Calculated properties

MgAs<sub>2</sub>O<sub>6</sub> in P-31m, (11-22) surface | r2SCAN | surface formation energy 1.14 J m-2
Rh2O3 in R-3c | HSEsol | theoretical minimum vertical gap between the valence and conduction bands 2.73 eV | mass density 8.30 g/cm³ | energy above the lowest-energy combination of other phases -147 meV/atom [experiment: density 8.2 g/cm³ (rhombohedral); Rh2O3 (III, Pbca): band gap 1.2 eV]
Ga<sub>3</sub>AlO<sub>6</sub> in P-1 | HSE06 | theoretical bandgap 4.59 eV [experiment: Al0.5Ga1.5O3 (alloy, monoclinic beta, C2/m): band gap 5.15 eV (film, XPS energy loss onset)]
Ag<sub>3</sub>Al<sub>5</sub>Se<sub>9</sub> in Pna2<sub>1</sub> | r2SCAN+rVV10 | mean atomic volume 24.5 Å3/atom
CaMg(O<sub>2</sub>)<sub>2</sub> in P2<sub>1</sub>/c | r2SCAN+rVV10 | mass density 3.25 g/cm³ | energy above the lowest-energy combination of other phases 110 meV/atom | crystal binding energy relative to isolated atoms 4.58 eV/atom
AcBr3 in R-3c | G0W0 with spin-orbit coupling | theoretical bandgap 7.04 eV
LiGaN in P-3m1, gap: HSE06, wavelength: 225, period: 100, width: 30, height: 150 | r2SCAN with the gap of HSE06, with independent particles | film RI at 225 nm 2.96 | 225 nm k value of the film 0.92
Au2Zn3 in P-3m1 | a learned potential, on a structure that the potential relaxed and DFT didn't | MLIP-relaxed volume (no DFT relaxation) 16.99 Å3/atom | MLIP formation energy (MLIP-relaxed structure, no DFT relaxation) -0.215 eV/atom | ML-potential decomposition energy (negative if stable, structure relaxed by the potential and not by DFT) 30 meV/atom
Mg4ZnSe5 in R3m | r2SCAN+rVV10 | mean atomic volume 25.3 Å3/atom
CuBe<sub>3</sub>BS<sub>5</sub> in C222<sub>1</sub> | r2SCAN | mean atomic volume 14.3 Å3/atom
Sn<sub>3</sub>Se<sub>4</sub> in R-3m | r2SCAN | rms electron velocity at the Fermi level 5.22 10⁵ m/s | unscreened plasma frequency along a 3.15 eV | plasma energy along the b direction 3.15 eV | c-axis plasma energy ħω_p 2.81 eV
Cu<sub>5</sub>V<sub>2</sub>O<sub>8</sub> in P-1, temperature: 300 | Boltzmann equation in r2SCAN+U | mean phonon Γ/ω at 300 K (r2SCAN+U BTE) 7.34 % | relative contribution of phonon coherences to the lattice thermal conductivity at 300 K (BTE, r2SCAN+U) 33.51 %
LiAlSiTe<sub>4</sub> in I-4 | r2SCAN with the gap of HSE06, with independent particles | 248 nm k value of the film 1.91 | film RI at 248 nm 2.92
VTe<sub>3</sub> in Cmcm | r2SCAN+rVV10 | mean atomic volume 25.2 Å3/atom
(ClO<sub>2</sub>)PF<sub>6</sub> in C2/c | the Bethe-Salpeter equation for an X-ray absorption spectrum (on r2SCAN's bands) | BSE-calculated cross-section σ at the first peak of the chlorine K-edge NEXAFS spectrum 0.47 Mb
Ag2 K2 S4 U1 in #12 | HSE06 | theoretical bandgap 2.26 eV